DFT results

r²SCAN gives trigonal TlCrTeO₆ (space group P-31c) a formation energy per atom of -1.42 eV per atom.

r2SCAN+rVV10 predicts that the monoclinic Cu₂SiS₃(13-3) surface (remark: may be polar) has a specific surface energy of 0.67 J/m2.

r²SCAN gives orthorhombic MnFe₆Si (space group Cmmm) a compression modulus of 163 GPa.

r²SCAN gives the orthorhombic Y₃Ni₁₃Ru₂(001) surface (space group Cmmm) a specific surface energy of 2.21 J/m2.

r2SCAN+rVV10 gives Ag3Sn2Si3P6 (space group I-43m) a net magnetization of 0.00 μ_B/atom.

HSE06 gives KBa4SiS4 (space group Pban) a calculated direct gap Eg^dir of 1.64 eV and a calculated band gap in the presence of spin-orbit coupling of 1.18 eV.

r²SCAN predicts that monoclinic Y₂₄FeSi₇ (space group Pm) has a calculated band gap of 0.00 eV.

r²SCAN gives the orthorhombic RhIrGe(210) surface (space group Pnma) (slab: large) a ΔE_H₂O* (r2SCAN) of -0.50 eV, a ΔE_NH₃* (r2SCAN) of -1.00 eV and a H₂O adsorption energy minus NH₃ adsorption energy with the r2SCAN meta-GGA functional of 0.51 eV.

r2SCAN+rVV10 predicts that rhombohedral GaCl₃ (space group R-3) has a net magnetization of 0.00 μ_B/atom.

DD-RSH-CAM with spin-orbit coupling predicts that rhombohedral ordered Cd₀.₇₅Zn₀.₂₅O (space group R32) has a calculated band gap of 2.89 eV. Experimentally, Cd0.75Zn0.25O (alloy, Fm-3m) has an optical gap of 2.8 eV.

r²SCAN gives Mn5Ga12 (space group Amm2) a formation energy per atom of -0.07 eV per atom.

PBE0 gives tetragonal Ba₃₁O₃₀(OH)Br (space group I4mm) a calculated band gap of 4.16 eV.

r2SCAN+rVV10 predicts that the trigonal Ca₇Mg₂Sb₂Te₆(01-15) surface (space group P-3m1) has an ionization potential (IP) of 4.32 eV.

r²SCAN gives the trigonal ordered Sc₀.₁Al₀.₉N(10-10) surface (space group P3m1) (remark: may be polar) a specific surface energy of 2.44 J/m2.

r²SCAN gives monoclinic RbCa₂Mo₂ReO₁₂ (space group P2/c) a calculated direct gap Eg^dir of 3.46 eV.

r2SCAN+D4 gives the (100) facet of monoclinic UO₂(SeO₃) (space group C2/c) a specific surface energy of 0.11 J/m2.

r²SCAN predicts that tetragonal Ga₂SiO₃ (space group P4/n) has a volume of 17.2 Å^3/atom.

r2SCAN+rVV10 predicts that tetragonal HfSiSe (space group I4/mmm) has a theoretical density of 8.44 g/cc, an energy relative to the most stable decomposition products of 53 meV atom⁻¹, an E_coh of 5.81 eV per atom and a DOS at the Fermi level of 0.16 per eV per atom. Experiment gives HfSiSe (tetragonal, P4/nmm) a density of 8.65 g/cm³ (X-ray density).

r2SCAN+rVV10 gives the (001) surface of NiMnF8 (space group Pmmn) a CBM depth below vacuum (semi-local functional) of 9.00 eV and an ionization energy (IE) calculated with a semilocal XC functional of 10.11 eV.

GW (G0W0 from r2SCAN) predicts that lithium niobate-type MgTiO₃ has a calculated band gap of 5.67 eV. When MgTiO3 (geikielite, R-3) is measured, the band gap is 3.7 eV.

r2SCAN+rVV10 gives the monoclinic K₂ZrSnTe₄(010) surface (space group P2/c) a specific surface energy of 0.36 J/m2.

r²SCAN predicts that interstitial carbon in orthorhombic V₃Pd₂₂In₇ (space group Fmmm) has an Eb of one added C atom of 0.91 eV, an effective volume of one added carbon atom of 5.0 Å³ and a C-induced change in net cell magnetic moment (one atom added) of 3.34 μB.

r²SCAN gives hexagonal Y₄BiSb₃ (space group P6₃/mmc) a modulus of rigidity of 38 GPa and a Young's modulus of 96 GPa.

r²SCAN gives hexagonal Ta₄PbC₂PS₂ (space group P-6m2) a modulus of rigidity of 34 GPa and a Young's modulus of 94 GPa.